Computed values

Within rev-vdW-DF2, Pb2SSe [Amm2] is found to have a hole mass (harmonic mean over directions) of 0.215 m_e. Within MS2, NaIn [C2/m] is found to have a calculated band gap of 0.0 eV. hexagonal ordered PtSb0.5As0.5 [P-6m2, no. 187] (-2% biaxial strain in the (0001) plane) was studied in SevenNet-0 (machine-learned potential), where its volume equals 20 Å³/atom. rhombohedral Fe5Co4Ni [R-3m, no. 166] (+0.75% biaxial strain in the (0001) plane) was studied in DFT-PBEsol, where its calculated band gap equals 0.0 eV. orthorhombic CoCu2Al2 [Imm2, no. 44] was studied in DFT (r2SCAN) (remark: doubtful: it includes the strain energy of another functional's geometry), where its energy of formation equals -0.1 eV/atom. tetragonal CaPd2Ge2 [I4/mmm, no. 139] was studied in DFT (r2SCAN), where its volume equals 19 Å³/atom. trigonal MgCdZn2S4 [P3m1, no. 156] (-3% uniaxial strain along [0001]) was studied in DFT-PBE, where its calculated band gap equals 1.7 eV. Within GFN1-xTB (tight binding), rhombohedral moly disulfide (remark: doubtful: it relaxed to a cell whose proportions differ from the given one's by over 8%) is found to have a volume of 18 Å³/atom. In the lab, it shows a volume of 17.68 Å³/atom (diffraction).